[HSE06] Pd₄NiCu₃ (P4/mmm, #123): magnetic moment per atom = 0.2 μB/atom
[HSE12s] SrCaVO₃ (P2/m, #10), superlattice with a 1 + 1 repeat (remark: not the ground state): largest atomic spin magnetic moment = 2.510 Bohr magnetons
[MS2] Ta4FeCo (I422) (remark: doubtful: it includes the strain energy of another functional's geometry): E_form = -0.2 eV atom⁻¹
[r2SCAN] Hf₄InGaC₂ (P3̄m1, #164), superlattice with a 3 + 3 repeat: N(E) within ~0.4 eV of EF = 0.263 states/eV per atom
[PBEsol] AgCuIn2 (P-6m2): theoretical band gap = 0.0 eV
[HSE06+D3] TiBr₂I₂ (Cmmm, #65): theoretical band gap = 1.3 eV
[LDA] Co₄Ag₂AlSn (P4/mmm, #123), superlattice with a 2 + 2 repeat: E_form = 0.1 eV atom⁻¹
[r2SCAN] LaYNi₂Au (Amm2, #38), superlattice with a 3 + 3 repeat: average distance from Y to its 10 nearest neighbors = 3.019 Å
[HSE06] V₃Mo₃Sn₂ (R32, #155), superlattice with a 1 + 1 repeat: N(E) within ~0.4 eV of EF = 0.392 states/eV per atom
[AM05] MoP (Pnma): theoretical band gap = 0.0 eV [experimental value: MoP (P-6m2): band gap = 0 eV (a metal, no gap)]
[PBEsol] trinickel carbide (P6₃22, #182): atomic volume = 9 Å³/atom
[PET-OMat-S (machine-learned potential)] Ca2LaScCu2Se6 (Pm), 1 + 1 superlattice: atomic volume = 24 Å³/atom
[WC] BaSrHgSn (P4/mmm, #123), superlattice with a 2 + 2 repeat (remark: doubtful: it includes the strain energy of another functional's geometry): E_form = -0.7 eV atom⁻¹
[PET-MAD-S 1.6 (machine-learned potential)] CsAlBiH (P3m1, #156): single-crystal elastic constant C44 = 14.67 GPa, VRH Poisson's ratio = 0.238, polycrystalline longitudinal elastic wave velocity vl = 2.991 km s⁻¹, isotropic aggregate VS = 1.754 km s⁻¹, Debye characteristic temperature from elastic data = 185.8 K
[r2SCAN] MnP-type nickel monogermanide: E_form = -0.3 eV atom⁻¹
[MS1] NdGa2Sb (P4/mmm): theoretical band gap = 0.0 eV